Computed values

HSE06 run on CsLi2Br3 in P-4m2 finished: computed smallest valence-to-conduction band gap at the same k-point = 5.771 eV, G_VRH = 8.60 GPa, VRH-averaged elastic modulus E = 22.16 GPa, C11 = 31.14 GPa, C12 = 7.80 GPa, C13 = 13.95 GPa
DSH run on C7H6BrN3O4S2 in P1 finished: computed smallest valence-to-conduction band gap at the same k-point = 6.149 eV
PBEsol run on In2NbVO8 in P2 finished: computed smallest valence-to-conduction band gap at the same k-point = 2.206 eV
DD-r2SCANH run on MgIn2Se2Te2 in C2, -3.6% biaxial strain in the (001) plane finished: computed smallest valence-to-conduction band gap at the same k-point = 2.105 eV
HSE06 run on Sr2Pb2Mg2P2BiSb in Cm, on the lattice of Sr2Ca2Mg2P2BiSb finished: computed smallest valence-to-conduction band gap at the same k-point = 1.074 eV
LDA run on I2Br in C2, +1% uniaxial strain along [100], other dimensions held finished: computed smallest valence-to-conduction band gap at the same k-point = 1.371 eV
HSE06 run on RaZn2P2 in P-3m1, on the lattice of RaCd2P2 finished: computed smallest valence-to-conduction band gap at the same k-point = 1.040 eV
PBEsol run on Sr2HfSe4 in I4/mmm (remark: doubtful: the gap is so narrow that the bands may be crossed or inverted) finished: computed smallest valence-to-conduction band gap at the same k-point = 0.410 eV
LDA+SOC run on Rb2PdH6 in Fm-3m, +1% biaxial strain in the (001) plane finished: computed smallest valence-to-conduction band gap at the same k-point = 3.150 eV
optPBE-vdW run on MgCd3Se4 in C2/m (remark: doubtful: the gap is so narrow that the bands may be crossed or inverted) finished: computed smallest valence-to-conduction band gap at the same k-point = 0.382 eV
HSE06 run on AcInOSe2 in P4/nmm finished: computed smallest valence-to-conduction band gap at the same k-point = 1.930 eV, reciprocal of the direction-averaged inverse hole effective mass = 0.503 m₀
BEEF-vdW run on InSc2Al4N7 in R3m, +2% biaxial strain in the (0001) plane finished: computed smallest valence-to-conduction band gap at the same k-point = 1.724 eV
HSE06 run on Co4P4Se3S in R3, +2% biaxial strain in the (11-20) plane finished: computed smallest valence-to-conduction band gap at the same k-point = 2.007 eV, energy difference ΔE with respect to the unstrained lattice = 12.12 meV/atom, mean in-plane stress σ_∥ (positive = tensile) = 6.419 GPa
HSE06 run on Na4ZnP2 in R-3m finished: computed smallest valence-to-conduction band gap at the same k-point = 1.761 eV
AK13 run on PbSnO3 in R-3, on the lattice of CaSnO3 finished: computed smallest valence-to-conduction band gap at the same k-point = 2.919 eV; vs experimental value: unstrained PbSnO3 (Fd-3m): band gap = 2.8 eV (powder, UV-vis diffuse reflectance)
HSE06 run on Cu2MgCl4 in Aem2, at 0.5 GPa finished: computed smallest valence-to-conduction band gap at the same k-point = 2.955 eV
DD-r2SCANH run on NaGeP in R3m finished: computed smallest valence-to-conduction band gap at the same k-point = 2.427 eV
r2SCAN+rVV10 run on SnGe11Si2 in R3m (remark: doubtful: the gap is so narrow that the bands may be crossed or inverted) finished: computed smallest valence-to-conduction band gap at the same k-point = 0.027 eV
PBE0-1/3+SOC run on Pb2ZnS3 in I4/mmm finished: computed smallest valence-to-conduction band gap at the same k-point = 2.495 eV
HSE06@PBE run on SnGeSe2 in Pm, +1.5% uniaxial strain along [010] finished: computed smallest valence-to-conduction band gap at the same k-point = 1.389 eV
HISS run on PbBiAsSe5 in P-1 finished: computed smallest valence-to-conduction band gap at the same k-point = 1.916 eV
r2SCANh run on In7GaSe5S3 in P3m1, at 4.5 GPa finished: computed smallest valence-to-conduction band gap at the same k-point = 1.431 eV
TASK run on C12H12S4 in P21/c, at 4 GPa finished: computed smallest valence-to-conduction band gap at the same k-point = 1.477 eV
rSCAN run on BiSc3O6 in R-3 finished: computed smallest valence-to-conduction band gap at the same k-point = 3.284 eV